With r2SCAN meta-GGA, we obtain for LaNiIrGa2 in P4/nmm, tetragonal a bulk modulus of 122 GPa.
Calculations on iron platinum (FePt) in Pmma, orthorhombic with r2SCAN meta-GGA yield a bulk modulus of 212 GPa. When FePt (L1_0 tetragonal, P4/mmm) is measured, the bulk modulus is 231 GPa (300 K, high-pressure synchrotron powder XRD).